{"formula": "purple plague (Al2Au)", "sg": "Fm-3m", "case": "Al-site Si (SiAl), 1-in-16 replacement", "xc": "DFT-r2SCAN", "unit-cell edge length a [Å]": 5.995, "average nearest-neighbor distance at the 4-coordinate dopant site [Å]": 2.576, "change in cell volume per atom [%]": -0.567}
{"formula": "Zr-V-Pt compound ZrVPt6", "sg": "P4/mmm", "xc": "DFT-r2SCAN", "unit-cell edge length a [Å]": 3.967, "lattice constant c [Å]": 7.927}
{"formula": "Mn3Ti3SiAs2", "sg": "P-62m", "case": "As-site Al (AlAs), 1-in-6 replacement", "xc": "DFT-r2SCAN", "remark": "doubtful", "unit-cell edge length a [Å]": 6.522, "lattice constant c [Å]": 3.618, "average nearest-neighbor distance at the 9-coordinate dopant site [Å]": 2.630, "change in cell volume per atom [%]": 0.837}
{"formula": "potassium barium bismuth oxide (KBa2BiO)", "sg": "P4/mmm", "xc": "DFT-r2SCAN", "unit-cell edge length a [Å]": 5.436, "lattice constant c [Å]": 5.328}
{"formula": "BaBePH", "sg": "P3m1", "xc": "DFT-r2SCAN", "unit-cell edge length a [Å]": 4.022, "lattice constant c [Å]": 4.971}
{"formula": "Cu2ZnGeTe4", "sg": "I-4", "case": "Cd substituting for Cu (site 2 of 2), 10% Cd", "xc": "DFT-r2SCAN", "unit-cell edge length a [Å]": 6.080, "lattice constant c [Å]": 12.05, "average nearest-neighbor distance at the 4-coordinate dopant site [Å]": 2.815, "change in cell volume per atom [%]": 2.429}
{"formula": "magnesium cadmium zinc selenide (MgCdZn2Se4)", "sg": "I-42m", "xc": "DFT-r2SCAN", "unit-cell edge length a [Å]": 5.823, "lattice constant c [Å]": 11.81}
{"formula": "Ag-Al compound Ag3Al", "sg": "C2/m", "case": "Al-site Ga (GaAl), 1-in-8 replacement", "xc": "DFT-r2SCAN", "unit-cell edge length a [Å]": 5.747, "b lattice parameter [Å]": 5.749, "lattice constant c [Å]": 8.566, "average nearest-neighbor distance at the 12-coordinate dopant site [Å]": 2.879, "change in cell volume per atom [%]": 0.207}
{"formula": "Ca-Zn-Sn compound Ca4Zn3Sn", "sg": "R-3m", "case": "Zn-site Ga (GaZn) (8-fold site), 1-in-12 replacement", "xc": "DFT-r2SCAN", "unit-cell edge length a [Å]": 5.226, "lattice constant c [Å]": 25.79, "average nearest-neighbor distance at the 8-coordinate dopant site [Å]": 3.174, "change in cell volume per atom [%]": -0.113}
{"formula": "indium gallium phosphide (In3GaP4)", "sg": "R3m", "case": "In-site Zn (ZnIn) (site 2 of 6), 1-in-18 replacement", "xc": "DFT-r2SCAN", "unit-cell edge length a [Å]": 4.079, "lattice constant c [Å]": 80.26, "average nearest-neighbor distance at the 4-coordinate dopant site [Å]": 2.377, "change in cell volume per atom [%]": -1.167}
{"formula": "Pb4Sn3Se2Te5", "sg": "Cm", "xc": "DFT-PBEsol", "unit-cell edge length a [Å]": 7.688, "b lattice parameter [Å]": 4.438, "lattice constant c [Å]": 25.50}
{"formula": "BaZrO3", "sg": "R-3c", "xc": "DFT-r2SCAN", "unit-cell edge length a [Å]": 5.947, "lattice constant c [Å]": 14.56}
{"formula": "tungsten aluminum oxide (WAlO4)", "sg": "C2/m", "case": "Al-site Pt (PtAl), 1-in-8 replacement", "xc": "DFT-r2SCAN", "unit-cell edge length a [Å]": 9.187, "b lattice parameter [Å]": 5.734, "lattice constant c [Å]": 4.593, "average nearest-neighbor distance at the 6-coordinate dopant site [Å]": 2.045, "change in cell volume per atom [%]": 1.771}
{"formula": "KSO4", "sg": "P-1", "xc": "DFT-r2SCAN", "unit-cell edge length a [Å]": 5.089, "b lattice parameter [Å]": 5.533, "lattice constant c [Å]": 7.043, "observed": "a = 5.115 Å (single crystal, single-crystal X-ray diffraction, on the paper's own axes)"}
{"formula": "Ti-Rh-Pd compound Ti5Rh4Pd", "sg": "P4/mmm", "xc": "DFT-r2SCAN", "unit-cell edge length a [Å]": 2.942, "lattice constant c [Å]": 17.21, "density [g/cm3]": 8.441, "average nearest-neighbor distance ⟨dNN⟩ [Å]": 2.676, "smallest interatomic separation [Å]": 2.634}
{"formula": "W-Rh compound WRh3", "sg": "P63/mmc", "case": "W-site Cr (CrW), 1-in-6 replacement", "xc": "DFT-r2SCAN", "unit-cell edge length a [Å]": 5.455, "lattice constant c [Å]": 4.339, "average nearest-neighbor distance at the 12-coordinate dopant site [Å]": 2.713, "change in cell volume per atom [%]": -0.429}
{"formula": "Ti-Rh-Al compound TiRh4Al5", "sg": "P4/mmm", "xc": "DFT-r2SCAN", "unit-cell edge length a [Å]": 2.957, "lattice constant c [Å]": 15.78}
{"formula": "VPt2Pd6", "sg": "Fmmm", "case": "Ni substituting for Pt, 1 in 6", "xc": "DFT-r2SCAN", "remark": "doubtful", "unit-cell edge length a [Å]": 3.874, "b lattice parameter [Å]": 11.57, "lattice constant c [Å]": 11.72, "average nearest-neighbor distance at the 12-coordinate dopant site [Å]": 2.709, "change in cell volume per atom [%]": -0.750}
{"formula": "alpha-Cr", "case": "substitutional Ga atom (GaCr), 1-in-32 replacement", "xc": "DFT-r2SCAN", "unit-cell edge length a [Å]": 2.826, "average nearest-neighbor distance at the 8-coordinate dopant site [Å]": 2.514, "change in cell volume per atom [%]": 0.729}
{"formula": "cadmium tin selenide (Cd4SnSe5)", "sg": "C2/m", "case": "Cd-site Zn (ZnCd) (site 1 of 2), 1-in-12 replacement", "xc": "DFT-r2SCAN", "unit-cell edge length a [Å]": 7.020, "b lattice parameter [Å]": 4.050, "lattice constant c [Å]": 16.68, "average nearest-neighbor distance at the 6-coordinate dopant site [Å]": 2.727, "change in cell volume per atom [%]": -1.218}
{"formula": "Nb2Zn3Ga", "sg": "R-3m", "case": "Zr substituting for Nb, 1 in 8", "xc": "DFT-r2SCAN", "unit-cell edge length a [Å]": 5.004, "lattice constant c [Å]": 12.51, "average nearest-neighbor distance at the 16-coordinate dopant site [Å]": 3.011, "change in cell volume per atom [%]": 1.340}
{"formula": "RhSn2", "sg": "I4/mcm", "xc": "DFT-PBEsol", "unit-cell edge length a [Å]": 6.406, "lattice constant c [Å]": 5.662, "observed": "a = 6.4, c = 5.64 Å (C16, above 500 C form)"}
{"formula": "BaLa2SnO6", "sg": "P21/c", "case": "Pb substituting for Sn, 1 in 4", "xc": "DFT-HSE06", "unit-cell edge length a [Å]": 5.862, "b lattice parameter [Å]": 6.345, "lattice constant c [Å]": 10.56, "average nearest-neighbor distance at the 6-coordinate dopant site [Å]": 2.178, "change in cell volume per atom [%]": 1.155}
{"formula": "Sc-Au-Zn-Sn compound Sc3Au3Zn2Sn", "sg": "Amm2", "xc": "DFT-r2SCAN", "remark": "doubtful: the k-mesh, or the interpolation on it, may be too coarse", "unit-cell edge length a [Å]": 3.507, "b lattice parameter [Å]": 12.78, "lattice constant c [Å]": 7.579}